Calculated properties

[G₀W₀@r2SCAN] Ga2GeTe in I-42d: quasi-particle gap from single-shot GW = 1.16 eV
[r²SCAN] rubidium iron sulfide (Rb3FeS3) in Cmce: mean atomic volume = 31 Å³ per atom
[r²SCAN] bcc Co: D_calc = 8.92 g/cm^3, decomposition energy (negative if stable) = -6 meV/atom, atomisation energy per atom = 4.73 eV per atom, DOS at EF = 0.93 per eV per atom [experimental value: Co (P63/mmc): cohesive energy = 426 kJ/mol (enthalpy of atomization); Co (α, hexagonal, P63/mmc): density = 8.9 g/cm³]
[r²SCAN] vanadium iron germanide (V2FeGe) in Ama2, (011)-oriented surface: surface energy γ = 2.1 J/m2
[r²SCAN] ZrCuP2 in P4/nmm: modulus of rigidity (G) = 69 GPa, Young's modulus of elasticity = 178 GPa
[r²SCAN] Hf3Co8Cu intermetallic in R3m: largest atomic magnetic moment = 1.68 μ_B, Js = 0.72 T, magnitude of the spin polarization at the Fermi level = 53 %, energy gain of the FM state over the most stable alternative spin configuration = 56 meV per magnetic atom
[the study of adsorption in HSE06+D4 (starting from r2SCAN's structures)] zirconium tin oxide (Zr5Sn3O) in P6_3/mcm, (11-22)-oriented surface: H adsorption energy (HSE06+D4) = -1.34 eV
[r2SCAN+rVV10] Sc5PTe4 in R-3m: magnetic moment per atom = 0.0 μ_B/atom
[RPBE] BaMg2In2 intermetallic in I4/mmm, (103)-oriented surface: H adsorption energy (RPBE) = 0.03 eV
[r²SCAN] sodium oxide (Na2O2) in Immm, (110)-oriented surface: surface energy γ = 0.5 J/m2
[r2SCAN+rVV10] cesium platinum telluride (CsPt2Te3) in R-3m, (0001)-oriented surface: surface energy γ = 0.2 J/m2
[HSE06] Pb2Bi2Po2S3 in P-3m1: calculated smallest direct band-gap energy Eg,dir = 0.62 eV, calculated E_gap with SO coupling = 0.00 eV
[HSE06] Zn5Se4S in R3m: calculated bandgap = 2.5 eV [experimental value: ZnS0.2Se0.8 (P63mc): band gap = 2.84 eV (nanostructure, UV-vis absorption edge)]
[RPBE] manganese cobalt germanide (Mn3Co4Ge) in I4/mmm, (114)-oriented surface: H adsorption energy (RPBE) = -0.68 eV
[r²SCAN] cobalt aluminum silicide (Co3Al3Si) in R-3m: spin polarization of the current (negative for minority spin) = 28 %, minimum directional plasma frequency = 5.37 eV, ħω_p (largest principal component) = 5.49 eV, resistivity × mean free path (ρλ) = 10.7 10⁻¹⁶ Ω m², (ρλ)_min (best transport axis) = 10.6 10⁻¹⁶ Ω m², highest ρλ among the transport axes = 10.8 10⁻¹⁶ Ω m²
[the study of doping limits (r2SCAN, against HSE06's band edges)] Mg2Si5N8 in Cc: E_CBM − E_pin for n-type doping = 1.00 eV, E_pin(p-type) − E_VBM = 0.89 eV
[r²SCAN] barium samarium platinum oxide (BaSm2PtO5) in P4/mbm (remark: 4f levels left out): calculated bandgap = 2.9 eV
[r²SCAN] CaGeO3 wollastonite in P-1, (001) surface (remark: perhaps lowered by a distortion): surface energy γ = 0.7 J/m2
[r²SCAN] lanthanum magnesium chromium oxide (La2MgCrO6) in P-1: D_calc = 6.36 g/cm^3, decomposition energy (negative if stable) = -8 meV/atom, atomisation energy per atom = 6.20 eV per atom
[r2SCAN+U, with HSE06's ε∞] SrNi2(AsO4)2 in R-3: highest Γ-point phonon frequency including LO–TO splitting = 926 cm⁻¹
[r2SCANh] yttrium bismuth indium oxide (YBi17In6O36) in P1: calculated bandgap = 3.3 eV
[r²SCAN] magnesium iridium silicide (Mg2Ir3Si) in R-3m: heat of formation = -0.5 eV per atom
[r²SCAN] La3AsS3 in P2_13: heat of formation = -2.3 eV per atom
[G0W0 with spin-orbit coupling] SrWN3 in C2/c: calculated bandgap = 2.4 eV
[r²SCAN] ZrRh3B in Pm-3m, (100) surface: surface energy γ = 2.2 J/m2
[r2SCAN+rVV10] rubidium hafnium selenide (Rb2HfSe3) in Cmcm: mean atomic volume = 34 Å³ per atom
[r²SCAN] FeB-type ZrSi: mean E_vac for a set of vacancies = 2.49 eV
[the study of adsorption in HSE06 (starting from r2SCAN's structures)] scandium gallium oxide (ScGaO3) in C2/m, (100)-oriented surface: energy of fluorine adsorption with the Heyd–Scuseria–Ernzerhof (HSE06) functional = 2.32 eV
[r²SCAN] Ca7Pd8GeTe8O48 in P3: magnetic moment per atom = 0.0 μ_B/atom
[r²SCAN] RbNa3Li12Si4O16 in I4/m: heat of formation = -2.5 eV per atom
[r2SCAN+U+rVV10] trirutile Cr2WO6: magnetic moment per atom = 0.0 μ_B/atom
[r2SCAN+rVV10] yavapaiite-type SrGe(PO4)2 in C2/m: magnetic moment per atom = 0.0 μ_B/atom